Simulation summary

In the lab, Pd (Fm-3m) shows a volume of 14.75 Å³/atom (diffraction). Calculations on palladium with LDA yield a cell volume per atom of 14.2 Å³ per atom.
Calculations on silver nitrate [R3m, No. 160] with PBE (remark: without LO-TO splitting) yield a highest-frequency Γ mode without LO–TO splitting of 1294 cm⁻¹.
With PBEsol, we obtain for KLaHfO4 [P4/nmm, No. 129] a CBM effective mass of 1.10 m0.
With SevenNet-0 (machine-learned potential), we obtain for ordered Ge0.9Si0.1 [R3m, No. 160] an elastic tensor component C44 of 15.72 GPa, a Hill-averaged Poisson ratio of 0.354, an empirical Vickers hardness estimate of 2.401 GPa, a speed of sound (longitudinal, polycrystalline) of 3.808 km s⁻¹, a speed of sound (shear waves, polycrystal) of 1.808 km s⁻¹ and a Debye temperature from elastic constants of 212.1 K.